Task: estimate the r²SCAN+rVV10 result for STaTe in No. 187.
Answer: ΔE$_f$ -0.76 eV per atom

Q: What does r²SCAN give for HfN$_3$TiZr in No. 156?
A: The density of electronic states g(E) within roughly 0.2 eV on either side of the Fermi level is 0.343 states/eV per atom.

Q: What does r²SCAN+rVV10 give for Si$_4$Ti$_3$W in No. 6?
A: The density of electronic states g(E) within roughly 0.2 eV on either side of the Fermi level is 0.511 states/eV per atom.

Task: estimate the GGA-PBEsol result for HfO$_4$Sn in No. 65 (under biaxial strain of +2% in the (001) plane).
Answer: unit cell dimension a 6.909 angstrom, b-axis lattice constant 6.961 angstrom, c 3.156 angstrom, mass density 7.902 g/cc, mean nearest-neighbour distance 2.077 angstrom and minimum distance from Sn to its nearest neighbors 2.084 angstrom

Task: estimate the LDA result for ReSTe in No. 186.
Answer: ΔE$_f$ -0.16 eV per atom

Task: estimate the GGA-PBE result for ZrP2 in Pnma (+2% uniaxial strain along [010]).
Answer: unit cell dimension a 6.475 angstrom, b-axis lattice constant 3.591 angstrom, c 8.768 angstrom, mass density 4.991 g/cc, mean nearest-neighbour distance 2.610 angstrom and minimum distance from Zr to its nearest neighbors 2.711 angstrom
Measurements on ZrP2 (Pnma) find a = 6.505, b = 3.517, c = 8.757 Å (diffraction, on the paper's own axes). Measurements on unstrained ZrP2 (Pnma) find a density of 5.098 g/cm³ (X-ray).

Q: What does SevenNet-0 (machine-learned potential) give for Mg$_2$Se$_3$TeZn$_2$ in No. 42 (under biaxial strain of +1.5% in the (001) plane, other dimensions fixed)?
A: The E(ε) − E(0) is 3.618 meV atom⁻¹ and the average in-plane stress (tensile positive) is 1.399 GPa.

Task: estimate the PBE+D3(BJ) result for MoS$_4$W in No. 187.
Answer: atomic volume 17.4 A^3/atom

Q: What does GFN1-xTB (tight binding) give for Ga$_2$InP$_3$ in No. 156 ([0001] axis strained uniaxially by -2%)?
A: The E(ε) − E(0) is 3.385 meV atom⁻¹ and the σ (uniaxial, tension positive) is -2.348 GPa.

Q: What does PBE+U give for InGaV2O8 in P-3m1?
A: The ΔE$_f$ is -2.16 eV per atom.

Q: What does GGA-PBE give for Cd$_2$Ge$_2$La in No. 164?
A: The density of electronic states g(E) within roughly 0.2 eV on either side of the Fermi level is 0.477 states/eV per atom.

Q: What does LDA give for CdO$_2$Sn in No. 99 (remark: doubtful: it includes the strain energy of another functional's geometry)?
A: The ΔE$_f$ is -1.17 eV per atom.

Task: estimate the r²SCAN result for BaHfO$_9$Si$_3$ in No. 188.
Answer: atomic volume 14.2 A^3/atom
When BaHfO9Si3 (P-6c2) is measured, the volume is 14.20 Å³/atom (diffraction).

Task: estimate the GGA-PBEsol result for TaNbCo6 in P-6m2 (-0.75% uniaxial strain along [11-20]).
Answer: density of electronic states g(E) within roughly 0.2 eV on either side of the Fermi level 0.973 states/eV per atom

Q: What does GGA-PBE give for fcc cobalt metal?
A: The density of electronic states g(E) within roughly 0.2 eV on either side of the Fermi level is 1.179 states/eV per atom, the Fermi-surface average of v$_F$ is 3.729 10⁵ m/s, the electron spin polarization in an energy window around E$_F$ is -73.56 %, the Hill-averaged shear modulus G$_H$ is 102.0 GPa, the Hill-averaged Young's modulus is 263.4 GPa and the elastic stiffness constant C$_{11}$ is 291.0 GPa.
Measurements on Co (Fm-3m) find a Young's modulus of 199.7 GPa (β (fcc), 298 K) and a C11 of 225 GPa (298 K). Measurements on Co (P63/mmc) find a shear modulus of 77.47 GPa (averaged experimental value referred to 0 K).

Task: estimate the PET-MAD-S 1.6 (machine-learned potential) result for SnWS5 in I4mm.
Answer: atomic volume 30.6 A^3/atom

Task: estimate the SevenNet-l3i5 (machine-learned potential) result for lithium niobite in No. 164.
Answer: atomic volume 10.9 A^3/atom
When LiNbO2 (P63/mmc) is measured, the volume is 9.66 Å³/atom (diffraction).

Task: estimate the HSE06@PBE result for GeSi5N8 in Pm (+3% biaxial strain in the (001) plane, other dimensions held).
Answer: calculated band gap 4.95 eV

Task: estimate the GGA-PBEsol result for SSeZn$_2$ in No. 115 (under biaxial strain of +1.5% in the (100) plane).
Answer: atomic volume 21.2 A^3/atom

Task: estimate the SevenNet-0 (machine-learned potential) result for CeOSe in No. 216 (in the unit cell of CeOS).
Answer: elastic stiffness constant C$_{11}$ 179.0 GPa, elastic stiffness constant C$_{12}$ 101.5 GPa and elastic stiffness constant C$_{44}$ -3174 GPa

Q: What does EAM (force field) give for AgMo$_2$Pt in No. 25 ([010] axis strained uniaxially by -1.2%)?
A: The E(ε) − E(0) is 1.270 meV atom⁻¹ and the σ (uniaxial, tension positive) is -2.086 GPa.

Q: What does GGA-PBEsol give for NbO$_4$V in No. 113?
A: The unit cell dimension a is 4.678 angstrom, the c is 5.895 angstrom, the mass density is 5.350 g/cc and the mean nearest-neighbour distance is 1.964 angstrom.

Task: estimate the LDA result for Ni3Au3Sn2 in Pmm2.
Answer: density of electronic states g(E) within roughly 0.2 eV on either side of the Fermi level 0.583 states/eV per atom

Task: estimate the MACE-MPA-0 (machine-learned potential) result for AlB2-type yttrium diboride.
Answer: ΔE$_f$ -0.58 eV per atom